Computed values

monoclinic InAlAsBi (space group Pm) / r2SCAN meta-GGA / formation energy per atom -0.21 eV atom⁻¹
orthorhombic NiRb₂Te₂ (space group Immm) / RPBE (remark: doubtful) / directional harmonic mean hole mass ⟨1/mh*⟩⁻¹ 3.138 m₀
cubic AlCsSe₂ (space group Fd3̄m) / HSE06@PBE / theoretical energy gap 1.48 eV
tetragonal AgLi₅O₂S (space group P4/mmm), uniaxially strained by -0.75% along [100] / DFT (PBE) / directional harmonic mean hole mass ⟨1/mh*⟩⁻¹ 1.149 m₀
WMoTe4, sheet, -0.8% biaxial strain in its plane / RPBE / directional harmonic mean hole mass ⟨1/mh*⟩⁻¹ 0.524 m₀
trigonal ordered Mg₀.₅Zn₀.₅O (space group P3m1) / DFT (PBEsol) / formation energy per atom -2.13 eV atom⁻¹
orthorhombic ZnPb₂Pd (space group Pmm2) / MACE-MPA-0 (machine-learned potential) (remark: without LO-TO splitting) / top zone-centre optical mode 164 cm^-1
NaLiTa2O6 (space group R3), -3% uniaxial strain along [11-20] / PET-OMAD-S (machine-learned potential) / energy relative to the unstrained structure 6.273 meV per atom / stress along the uniaxial loading direction (positive for tension) -5.835 GPa
tetragonal ordered ZrGa₁.₅Al₁.₅ (space group P4̄m2) / DFT (PBE) / D_calc 5.644 g/cc / mean nearest-neighbour distance 2.898 angstrom / cell length a 4.102 angstrom / cell length c 8.261 angstrom / average distance from the Ga site to its 12 nearest neighbors 2.910 angstrom
monoclinic MgNaPO₃ (space group C2/c), fixed NaMgBO₃ cell / DFT (PBEsol) / DOS near EF (about ±0.4 eV) 0.178 states/eV per atom
trigonal MoWNb (space group P3m1) / revPBE / volume per atom 16.7 Å^3/atom
rhombohedral CoHfGe₂Si₂ (space group R3m) / AM05 / DOS near EF (about ±0.2 eV) 0.270 states/eV per atom
tetragonal ZnMg₂O₃ (space group I4/mmm), under +1.5% shear between [001] and [110] / DFT (PBEsol) (remark: without LO-TO splitting) / top zone-centre optical mode 558 cm^-1
orthorhombic strontium zirconate (space group Pnma), uniaxially strained by -0.75% along [010] / rev-vdW-DF2 / volume per atom 14.1 Å^3/atom; vs expt.: unstrained SrZrO3 (Pnma): volume = 13.79 Å³/atom (diffraction)
trigonal GeSn₄C (space group P3m1) / PET-OMAD-S (machine-learned potential) (remark: without LO-TO splitting) / top zone-centre optical mode 568 cm^-1
La2AgGa (space group P4/mmm), at 6 GPa / DFT (PBEsol) / volume per atom 23.7 Å^3/atom
VS (space group Fm-3m) / DFT (PBEsol) (remark: not the ground state) / DOS near EF (about ±0.2 eV) 1.426 states/eV per atom / Fermi-surface average of vF 2.976 10⁵ m/s / spin polarisation near the Fermi level 47.24 % / c11 256.1 GPa / c12 1.93 GPa / c44 -7.56 GPa
gallium(II) sulfide, 2D sheet, uniaxial strain of +1.6% parallel to the shortest primitive vector / PW91 / E_vac − E_VBM 6.25 eV
monoclinic NiPtTi₂Si₄ (space group Pm) / PET-OMat-S (machine-learned potential) / bulk modulus 135 GPa
tetragonal ZrHf₂C₃ (space group I4/mmm), fixed Hf₂TaC₃ cell / WC / DOS near EF (about ±0.2 eV) 0.133 states/eV per atom
rhombohedral HgIr₄Mn₂Ge (space group R3̄m), biaxially strained by -3% in the (0001) plane / DFT-LDA / DOS near EF (about ±0.2 eV) 0.673 states/eV per atom / spin polarisation near the Fermi level 59.66 % / maximum site-projected spin moment 3.224 μB
ZrTa3C4 (space group C2/m) / r2SCAN meta-GGA / cell length a 10.10 angstrom / unit cell dimension b 4.526 angstrom / cell length c 9.053 angstrom / D_calc 12.25 g/cc / mean nearest-neighbour distance 2.237 angstrom / angle between the a and c axes of the conventional cell 116.6 °
tetragonal Ni₃Co₃Fe₂ (space group P4̄m2) / MACE-MPA-0 (machine-learned potential) / bulk modulus 180 GPa
monoclinic ordered GeS₀.₅Te₀.₅ (space group Cm), biaxially strained by -1% in the (100) plane / GW (G0W0@PBE) / theoretical energy gap 0.55 eV
monoclinic FeNbO4 (space group P2/c) / r2SCAN meta-GGA (remark: not the ground state) / total magnetic moment per atom 0.83 μB per atom
monoclinic VTa₃O₁₀ (space group Pm) / GLLB-SC (remark: doubtful) / directional harmonic mean hole mass ⟨1/mh*⟩⁻¹ 2.690 m₀
chalcopyrite silver aluminum telluride / PET-OMAD-S (machine-learned potential) / bulk modulus 47 GPa
monoclinic AlV₂Ba₃O₉ (space group Cm) / r2SCAN meta-GGA / total magnetic moment per atom 0.07 μB per atom
VZn3 (space group Pm-3m), -3% biaxial strain in the (001) plane / DFT-LDA / DOS near EF (about ±0.2 eV) 0.443 states/eV per atom / Fermi-surface average of vF 3.814 10⁵ m/s / energy relative to the unstrained structure 18.88 meV per atom / average in-plane stress (tensile positive) -8.326 GPa
tetragonal Gd₂AsO₂ (space group I4/mmm) / DFT (PBEsol) / DOS near EF (about ±0.2 eV) 0.174 states/eV per atom / spin polarisation near the Fermi level -2.73 % / maximum site-projected spin moment 6.772 μB
thortveitite-type indium disilicate / DFT (PBEsol) / shortest In–X distance (X in the first shell) 2.124 angstrom / maximum distance from In to its first-shell neighbors 2.243 angstrom
ceria (CeO₂) (space group Fm3̄m) / SevenNet-0 (machine-learned potential) / lowest optical-branch frequency at the BZ center (negative for an imaginary mode) 226.0 cm^-1